Compound	Symmetry	System	Functional	Remark	Result	experimental value
α-Ta2C	P-3m1	(11-20) surface, 4.6 Å film	DFT (PBEsol)	-	work function Φ 3.7 eV	-
CsLaNF	R3m	oxygen-for-nitrogen substitution, sublattice concentration 1/7	PBEsol+D3(BJ)	doubtful	total spin moment per cell 0.407 μB; largest atomic spin magnetic moment 0.009 μB	-
MgAg3	I4/mmm	lithium-for-magnesium substitution, sublattice concentration 1/8	DFT (PBEsol)	-	length of lattice vector a 4.071 angstrom; c-axis lattice parameter 8.123 angstrom; doped-site bond distance d_avg, averaged over the 12 nearest neighbours 2.859 angstrom; relative variation of the volume per atom -0.656 %	-
palladosilicide (Pd2Si)	-	-	DFT (PBEsol)	-	length of lattice vector a 6.468 angstrom; c-axis lattice parameter 3.449 angstrom; density 9.606 g/cm^3; mean NN distance 2.455 angstrom; minimum nearest-neighbour distance 2.406 angstrom	a = 6.493 Å (Fe2P type), density = 9.46 g/cm³ (hexagonal, large cell)
MnFeNi(110) surface	I4mm	3.4 Å thin film	r²SCAN+rVV10	doubtful: it includes the strain energy of another functional's geometry	surface energy σ 1.8 J m⁻²	-
HfWO4	Cmmm	(010) surface, 3.5 Å film	WC	-	work function Φ 4.6 eV	-
Ti2O3	R-3c	(0001) surface, 11.5 Å film	DFT (PBE)	-	calculated bandgap energy 0.0 eV	bulk Ti2O3 (R-3c): band gap = 0.1 eV
FeAs4	C2/c	-	DFT (PBEsol)	-	length of lattice vector a 5.468 angstrom; lattice parameter b 11.05 angstrom; c-axis lattice parameter 11.84 angstrom; density 6.609 g/cm^3; mean NN distance 2.321 angstrom; conventional unit cell angle β 91.94 deg	-
1T-HfSe2	-	nanosheet, 4-layer stack	r²SCAN+rVV10	-	E_vac − E_VBM 5.8 eV	-
rock-salt HfC(001) surface	Fm-3m	18.4 Å thin film	DFT-LDA	doubtful: it includes the strain energy of another functional's geometry	surface energy σ 2.1 J m⁻²	HfC (phase not stated): mean surface energy = 1.825 J/m² (1773 K, multiphase equilibrium)
Zr2CSe(11-20) surface	R-3m	6.9 Å thin film	DFT (PBE)	doubtful: it includes the strain energy of another functional's geometry	surface energy σ 1.8 J m⁻²	-
GeBi3SbTe7	P3m1	neutral oxygen in an interstitial position, 36 atoms/cell	rVV10	-	displacement d_max of the most displaced host atom 0.450 angstrom	-
TiVWMoS8	Pmm2	-	vdW-DF-cx	doubtful: it includes the strain energy of another functional's geometry	excess enthalpy over a mechanical mixture of Pmm2 V2WMoS8 and Pmm2 Ti2WMoS8 2.606 meV atom⁻¹	-
GaAlO3	R3m	-	DFT-LDA	doubtful: it relaxed to a cell whose proportions differ from the given one's by over 8%	calculated direct gap E_g,dir 2.844 eV	GaAlO3 (alloy, R-3c): band gap = 6.45 eV (film, XPS energy-loss onset)
half-Heusler LiMgAs(110) surface	-	4.4 Å thin film	PET-OMat-S (machine-learned potential)	-	surface energy σ 0.6 J m⁻²	-
TaNbP2	Cm	neutral missing phosphorus atom (site 2 of 6), 36-atom supercell, elemental reference states	DFT (PBEsol)	-	E_f 4.5 eV	-
NiCrO4	C2/m	nanosheet, 1L nanosheet	DFT-LDA	-	cleavage energy E_cl 0.4 J m⁻²	-
Ti3VO8	C2/m	neutral vanadium antisite on the titanium site (site 1 of 2), 36 atoms/cell	DFT (PBE)	-	N(E) within ~0.4 eV of E_F 0.315 states/eV per atom; spin polarization near the Fermi level 91.06 %; total spin moment per cell 4 μB; largest atomic spin magnetic moment 1.037 μB	-
AlPb3	Pm-3m	-	PET-MAD-S 1.6 (machine-learned potential)	-	volume 29 Å3/atom	-
LiCdPtSn	F-43m	neutral Sn-on-Pt antisite, 32-atom cell	DFT (PBEsol)	-	N(E) within ~0.4 eV of E_F 0.257 states/eV per atom	-
orthorhombic YAlO3(100) surface	-	8.0 Å thin film	DFT (PBEsol)	-	E_vac − E_VBM 6.3 eV	-
NaBiS2(11-20) surface	R-3m	16.1 Å thin film	r2SCAN meta-GGA	-	E_vac − E_VBM 5.0 eV	-
MnPtSb	F-43m	-	DFT (PBEsol)	-	N(E) within ~0.4 eV of E_F 0.292 states/eV per atom; largest atomic spin magnetic moment 3.795 μB	ordered moment = 4.02 μB (half-Heusler, for Mn, spin moment only, XMCD sum rules)
alpha-PbO2-type GeO2	Pbcn	(001) surface, 9.7 Å film	DFT (PBE)	-	E_vac − E_VBM 7.5 eV	-